First-principles data

According to Boltzmann equation in r2SCAN, rubidium copper tantalum sulfide (RbCu2TaS4) in Ama2, #40 has a directionally averaged lattice thermal conductivity κL at 300 K from the r2SCAN phonon BTE of 0.72 W/(m K), a minimum principal component of κph(300 K) from the BTE at the r²SCAN level of 0.27 W/(m K), a κL anisotropy (max/min) at 300 K from the r²SCAN phonon BTE of 4.86, a mean ratio of phonon line width to phonon frequency at 300 K (DFT-BTE, r2SCAN) of 4.03 % and a Wigner coherence term as a fraction of the total lattice thermal conductivity at 300 K (r2SCAN, Boltzmann transport) of 12.94 %.

At the Boltzmann equation in r2SCAN level, zirconium tin oxide (ZrSnO4) in P2/c, #13 (temperature: 300) shows a directionally averaged lattice thermal conductivity κL at 300 K from the r2SCAN phonon BTE of 12.47 W/(m K), a r2SCAN phonon thermal conductivity κph in the direction of poorest heat conduction at 300 K of 10.37 W/(m K), a κL anisotropy (max/min) at 300 K from the r²SCAN phonon BTE of 1.35, a mean ratio of phonon line width to phonon frequency at 300 K (DFT-BTE, r2SCAN) of 1.33 % and a Wigner coherence term as a fraction of the total lattice thermal conductivity at 300 K (r2SCAN, Boltzmann transport) of 3.06 %.

According to Boltzmann equation in r2SCAN+rVV10, ordered Mg0.75Zn0.25Se in Pmn2_1, #31 (temperature: 300) has a directionally averaged lattice thermal conductivity κL at 300 K from the r2SCAN phonon BTE of 11.62 W/(m K), a minimum principal component of κph(300 K) from the BTE at the r²SCAN level of 11.28 W/(m K), a κL anisotropy (max/min) at 300 K from the r²SCAN phonon BTE of 1.07, a mean ratio of phonon line width to phonon frequency at 300 K (DFT-BTE, r2SCAN) of 0.81 % and a Wigner coherence term as a fraction of the total lattice thermal conductivity at 300 K (r2SCAN, Boltzmann transport) of 1.14 %.

At the Boltzmann equation in r2SCAN+rVV10 level, Sc2GaS in Cmcm (temperature: 300, grain: 1) (remark: without scattering by electrons; metallic, and in good metals electrons carry most of the heat; the lattice part leaves out scattering by electrons, so may be too high) shows a directionally averaged lattice thermal conductivity κL at 300 K from the r2SCAN phonon BTE of 12.50 W/(m K), a minimum principal component of κph(300 K) from the BTE at the r²SCAN level of 8.22 W/(m K), a κL anisotropy (max/min) at 300 K from the r²SCAN phonon BTE of 1.90 and a κl,avg at T = 300 K and grain size d = 1 nm from r²SCAN Boltzmann transport calculations of 0.782 W/(m K).

According to Boltzmann equation in r2SCAN, TiGeO4 in I4_1md, #109 (temperature: 300) has a directionally averaged lattice thermal conductivity κL at 300 K from the r2SCAN phonon BTE of 7.84 W/(m K), a r2SCAN phonon thermal conductivity κph in the direction of poorest heat conduction at 300 K of 7.16 W/(m K), a κL anisotropy (max/min) at 300 K from the r²SCAN phonon BTE of 1.14, a mean ratio of phonon line width to phonon frequency at 300 K (DFT-BTE, r2SCAN) of 3.75 % and a Wigner coherence term as a fraction of the total lattice thermal conductivity at 300 K (r2SCAN, Boltzmann transport) of 12.71 %.

According to Boltzmann equation in r2SCAN, cubic distrontium silicide in Fm-3m, #225 (temperature: 300) has a directionally averaged lattice thermal conductivity κL at 300 K from the r2SCAN phonon BTE of 6.89 W/(m K), a minimum principal component of κph(300 K) from the BTE at the r²SCAN level of 6.89 W/(m K), a κL anisotropy (max/min) at 300 K from the r²SCAN phonon BTE of 1.00, a mean ratio of phonon line width to phonon frequency at 300 K (DFT-BTE, r2SCAN) of 2.31 % and a Wigner coherence term as a fraction of the total lattice thermal conductivity at 300 K (r2SCAN, Boltzmann transport) of 2.05 %.

According to Boltzmann equation in r2SCAN, thortveitite (Sc2Si2O7) in C2/m (temperature: 300) has a directionally averaged lattice thermal conductivity κL at 300 K from the r2SCAN phonon BTE of 10.05 W/(m K), a r2SCAN phonon thermal conductivity κph in the direction of poorest heat conduction at 300 K of 9.32 W/(m K), a r2SCAN anisotropy ratio (max/min) of the lattice thermal conductivity κL at 300 K of 1.19, a mean relative phonon linewidth at 300 K (r2SCAN) of 1.8 % and a Wigner coherence term as a fraction of the total lattice thermal conductivity at 300 K (r2SCAN, Boltzmann transport) of 4.09 %. Experiment gives it a thermal conductivity of 9.3 W/(m K) (polycrystal, 295 K, steady-state thermoreflectance).

According to Boltzmann equation in r2SCAN, ordered Ga0.5Al0.5P in P-4m2, #115 (temperature: 300, grain: 2) has a directionally averaged lattice thermal conductivity κL at 300 K from the r2SCAN phonon BTE of 52.64 W/(m K), a minimum principal component of κph(300 K) from the BTE at the r²SCAN level of 43.33 W/(m K), a κL anisotropy (max/min) at 300 K from the r²SCAN phonon BTE of 1.32, a mean ratio of phonon line width to phonon frequency at 300 K (DFT-BTE, r2SCAN) of 0.44 %, a Wigner coherence term as a fraction of the total lattice thermal conductivity at 300 K (r2SCAN, Boltzmann transport) of 0.10 % and a κl,avg at T = 300 K and grain size d = 2 nm from r²SCAN Boltzmann transport calculations of 1.39 W/(m K).

According to Boltzmann equation in r2SCAN+rVV10, silver magnesium gallium selenide (AgMg2GaSe4) in Pmn2_1, #31 (temperature: 300) has a directionally averaged lattice thermal conductivity κL at 300 K from the r2SCAN phonon BTE of 1.83 W/(m K), a minimum principal component of κph(300 K) from the BTE at the r²SCAN level of 1.65 W/(m K), a κL anisotropy (max/min) at 300 K from the r²SCAN phonon BTE of 1.20, a mean ratio of phonon line width to phonon frequency at 300 K (DFT-BTE, r2SCAN) of 2.04 % and a Wigner coherence term as a fraction of the total lattice thermal conductivity at 300 K (r2SCAN, Boltzmann transport) of 6.59 %.

At the Boltzmann equation in r2SCAN+rVV10 level, Mg3Se2S in P-3m1 (temperature: 300) shows a directionally averaged lattice thermal conductivity κL at 300 K from the r2SCAN phonon BTE of 5.33 W/(m K), a lowest directional κL at 300 K (r2SCAN+vdW) of 5.13 W/(m K), a κL anisotropy (max/min) at 300 K from the r²SCAN phonon BTE of 1.06, a mean ratio of phonon line width to phonon frequency at 300 K (DFT-BTE, r2SCAN) of 2.27 % and a Wigner coherence term as a fraction of the total lattice thermal conductivity at 300 K (r2SCAN, Boltzmann transport) of 4.55 %.

At the Boltzmann equation in r2SCAN+rVV10 level, rhombohedral bismuth telluride in R-3m, #166 (temperature: 300, grain: 20) shows a directionally averaged lattice thermal conductivity κL at 300 K from the r2SCAN phonon BTE of 1.72 W/(m K), a minimum principal component of κph(300 K) from the BTE at the r²SCAN level of 0.75 W/(m K), a κL anisotropy (max/min) at 300 K from the r²SCAN phonon BTE of 2.93, a mean ratio of phonon line width to phonon frequency at 300 K (DFT-BTE, r2SCAN) of 2.10 %, a Wigner coherence term as a fraction of the total lattice thermal conductivity at 300 K (r2SCAN, Boltzmann transport) of 5.02 % and a r²SCAN κl,avg at T = 300 K and grain size d = 20 nm of 0.836 W/(m K). Experimentally, Bi2Te3 (R-3m) has a thermal conductivity of 1.98 W/(m K) (p-type, conductivity 7.3e4 S/m).

According to Boltzmann equation in r2SCAN, YSc2N3 in P-3m1 has a directionally averaged lattice thermal conductivity κL at 300 K from the r2SCAN phonon BTE of 15.89 W/(m K), a minimum principal component of κph(300 K) from the BTE at the r²SCAN level of 14.85 W/(m K), a κL anisotropy (max/min) at 300 K from the r²SCAN phonon BTE of 1.11, a mean ratio of phonon line width to phonon frequency at 300 K (DFT-BTE, r2SCAN) of 1.70 % and a Wigner coherence term as a fraction of the total lattice thermal conductivity at 300 K (r2SCAN, Boltzmann transport) of 2.64 %.